MgCu2-type lanthanum dialuminide; vdW-DF3-opt2; enthalpy of formation: -0.52 eV per atom; vs lab value: formation enthalpy = -36 kcal/mol (298 K)
AgYbGe (P-62m, hexagonal); r2SCAN+rVV10; cohesive energy E_coh: 3.75 eV per atom
rock-salt manganese monoxide (Fm-3m, cubic); BLYP; enthalpy of formation: -1.38 eV per atom; vs lab value: formation enthalpy = -385.1 kJ/mol (cubic, 298 K)
PdCrO2 (R-3m); revPBE+D3, Reuss's bound, as under hydrostatic pressure; compression modulus: 157 GPa
Cs2CuCl4 (Pnma); LAK; unit-cell edge length a: 9.766 Å; b: 7.543 Å; c: 12.383 Å; vs lab value: a = 9.65, b = 7.48, c = 12.26 Å (orthorhombic, single crystal, 0.3 K, Pnma setting, diffraction, on the paper's own axes)
chalcopyrite zinc tin arsenide; revPBE+D3; G_iso: 31.5 GPa; polycrystalline Young's modulus E: 80.9 GPa; Poisson's ratio (polycrystalline average): 0.283; C11: 88.0 GPa; C12: 49.2 GPa; C13: 48.5 GPa; vs lab value: Young's modulus = 97.7 GPa
dreyerite (BVO); SCAN; V/N: 14.3 A^3/atom; vs lab value: volume = 14.63 Å³/atom (diffraction)
alpha-beryllium chloride; revPBE (remark: it relaxed far from the starting structure); V/N: 41.0 A^3/atom; vs lab value: volume = 22.58 Å³/atom (diffraction)